Calculated properties

When PdPt<sub>3</sub>GeSi<sub>3</sub> (R3m) is calculated with DFT-HSE06 (remark: doubtful: it includes the strain energy of another functional's geometry), the formation energy is -0.57 eV/atom. We ran PET-OMat-S+D3(BJ) (machine-learned potential) on Ti<sub>3</sub>Pt<sub>2</sub>NiGe<sub>3</sub> (P3m1) and found that its bulk modulus is 158 GPa. We ran RPA@r2SCAN on Ti<sub>2</sub>Fe<sub>2</sub>Rh<sub>2</sub>ZnAl (P-4m2) (remark: doubtful: it includes the strain energy of another functional's geometry) and found that its formation energy is -0.56 eV/atom. When AuCu3-type PuAl<sub>3</sub> is calculated with DFT-HSE06 (remark: doubtful: the cells may be in different spin or electronic states, so their differences needn't come from the stated change), the volume is 19.4 Å³/atom. We ran DFT-r2SCAN on TaPt<sub>7</sub> (I4/mmm) (remark: doubtful) and found that its density of states within about 0.2 eV of the Fermi level is 0.794 states/eV per atom. We ran v2-sregTM on VPt<sub>3</sub> (Pm-3m) (at 1.5 GPa) and found that its magnetic moment is 0.32 μB/atom. Experimentally, VPt3 (Cu3Au type, Pm-3m) at ambient pressure has a saturation moment per atom of 0.0253 μB (atomically ordered). We ran SevenNet-l3i5 (machine-learned potential) on 2H-TaS<sub>2</sub> (remark: doubtful: it includes the strain energy of another functional's geometry) and found that its formation energy is -1.04 eV/atom. When it is measured, the formation enthalpy is -354 kJ/mol (powder, Kubaschewski's thermochemical tables). When MgCo<sub>2</sub> (Fd-3m) is calculated with DFT-r2SCAN, the volume is 13.2 Å³/atom.